First-principles data

r²SCAN predicts that the (102) surface of Lu2Cu2O5 (Pna21) (remark: may be polar) has a surface energy of 1.26 J m⁻².
r²SCAN gives TlZn$_3$GaO$_6$ (R3m, rhombohedral) an electronic contribution to the dielectric constant from r2SCAN of 4.70.
evGW0 gives Sr$_2$ScSbO$_6$ (P2$_1$/c, monoclinic) a computed bandgap of 6.88 eV.
r²SCAN gives the (011) surface of γ-Zn3(PO4)2 (P21/c) an E$_{vac}$ − E$_{VBM}$ of 7.55 eV.
r²SCAN gives a (110) slab of Sr$_{16}$HfGe$_{15}$O$_{48}$ (Fm-3m, cubic) (remark: may be polar) a surface energy of 1.59 J m⁻².
r²SCAN gives AuGa$_{24}$B$_7$N$_{32}$ (P1, triclinic) a calculated density of 5.94 g/cc, an energy above the convex hull of competing phases of 262 meV/atom and a cohesive energy of 4.72 eV atom⁻¹.
r2SCAN+rVV10 gives a (10-11) slab of Zr$_5$Sb$_3$S (P6$_3$/mcm, hexagonal) a workfunction of 3.80 eV.
r2SCAN+rVV10 predicts that PdGaSn (F-43m, cubic) has a magnetic moment per atom of 0.00 Bohr magnetons per atom.
r²SCAN gives Rh$_3$Pb$_7$ (Im-3m, cubic) a magnetic moment per atom of 0.00 Bohr magnetons per atom.
r2SCAN+U predicts that Mn5VO8 (C2/m) has a highest magnetic moment on any atom of 4.23 μB, a magnetic polarization J of 0.29 T and an energy change from FM to the most stable non-FM ordering of -34 meV per magnetic atom.
r²SCAN predicts that a dilute Cu solute in Hf3FeCo8 (R3m) has a Cu solution energy E$_{sol}$ of -0.21 eV, a solution energy of Cu referenced to its chemical potential at saturation of -0.12 eV, a volume change per Cu solute atom of -0.3 Å3 and a solution enthalpy difference (at saturation minus from the element) of 0.09 eV.
r2SCAN+rVV10 predicts that Sc$_3$S (Cmcm, orthorhombic) has a shear modulus of 52 GPa and an elastic modulus (E) of 126 GPa.
r²SCAN gives Ta$_3$AlC (Cmcm, orthorhombic) a bulk modulus of 220 GPa.
r²SCAN gives Zn$_3$BeS$_4$ (R3m, rhombohedral) an atomic volume of 18.3 Å³/atom.
HSE06 predicts that SrAl$_2$Te$_4$ (P4/nbm, tetragonal) has a computed E$_g$^dir of 2.16 eV and a computed fundamental gap including spin–orbit effects of 1.93 eV.
r2SCAN+rVV10 gives La$_2$Rh$_3$Si$_5$ (Ibam, orthorhombic) a particle elongation (Gibbs–Wulff construction) of 1.08, a Wulff shape flatness of 1.02, a dominant facet family's share of the equilibrium crystal shape (ECS) area of 21 %, a Wulff-averaged surface energy of 1.625 J m⁻², a 5 nm particle formation energy of -0.786 eV atom⁻¹ and an ECS sphericity of 0.95.
r²SCAN predicts that a (311) slab of TiNbIr$_2$ (P4/mmm, tetragonal) has a workfunction of 4.12 eV.
r2SCAN+rVV10 gives KNa2Sb (Fm-3m) a magnetic moment per atom of 0.00 Bohr magnetons per atom.
r²SCAN predicts that HfW2 (I4/mmm) has a magnetic moment per atom of 0.00 Bohr magnetons per atom.
the study of adsorption in HSE06+D4 (starting from r2SCAN's structures) predicts that the (110) surface of WMo3 (Fm-3m) has a ΔE$_{ads}$ of O (HSE06-D4) of -1.96 eV.
As measured, CuGaS1.5Se0.5 (alloy, I-42d) has an optical gap of 2.14 eV (temperature not clearly stated, probably 77 K, absorption). an optimally tuned hybrid with spin-orbit coupling predicts that Cu2Ga2SeS3 (C2) has a computed bandgap of 2.10 eV.
r²SCAN predicts that ordered Ba$_{0.5}$Ca$_{0.5}$S (P4/mmm, tetragonal) has a bulk modulus of 51 GPa.
r²SCAN gives an interstitial Cl atom in Ti$_2$CN (R-3m, rhombohedral) a change in cell volume induced by one extra chlorine atom of 19.8 Å3 and a change in total magnetization of the cell upon insertion of one Cl atom of 0.00 μB.
r²SCAN gives a (10-11) slab of Mg$_3$MnNi$_8$ (R3m, rhombohedral) a surface energy of 1.83 J m⁻².
HSE06+D3 gives zinc phosphorus triselenide (Zn$_2$P$_2$Se$_6$) (C2/m, monoclinic) a computed E$_g$^dir of 2.50 eV, a computed fundamental gap including spin–orbit effects of 2.30 eV, a calculated density of 5.08 g/cc and an energy above the convex hull of competing phases of -30 meV/atom.
r2SCAN+rVV10 gives ScInS$_3$ (I4$_1$/amd, tetragonal) a bulk modulus of 60 GPa.
r2SCAN+rVV10 predicts that Hg7PtIn32Se24 (P1) has an atomic volume of 28.2 Å³/atom.
r²SCAN gives Tb$_3$Au$_3$Ga$_8$ (Immm, orthorhombic) an atomic volume of 18.7 Å³/atom.
the study of doping limits (r2SCAN, against HSE06's band edges) gives wurtzite zinc oxide a p-type pinning energy relative to the VBM of 0.03 eV and a CBM energy minus n-type Fermi-level pinning energy of -1.87 eV.
an estimate of Ce³⁺'s light (PBEsol ΔSCF and a learned potential's force constants, scaled to measurement) predicts that NaYSe$_2$ (R-3m, rhombohedral) has an estimated Ce³⁺ 5d→4f emission energy of 2.51 eV.
r²SCAN gives Rb3AuSn4 (Pmmn) a calculated density of 4.85 g/cc, an energy above the convex hull of competing phases of -46 meV/atom and a cohesive energy of 2.73 eV atom⁻¹.
r²SCAN predicts that Tb$_3$Pt$_2$In$_3$ (P-62m, hexagonal) has an atomic volume of 23.4 Å³/atom.